rhombohedral Ga$_2$NP (space group R3m), under biaxial strain of +3% in the (0001) plane | DFT-PBEsol (remark: without LO-TO splitting) | highest optical phonon frequency at Γ: 611 1/cm
CuAu-type copper gallium disulfide | PET-OMAD-S (machine-learned potential) (remark: without LO-TO splitting) | highest optical phonon frequency at Γ: 334 1/cm; vs experimental value: CuGaS2 (chalcopyrite, I-42d): highest zone-centre phonon = 372 cm⁻¹ (Raman spectroscopy)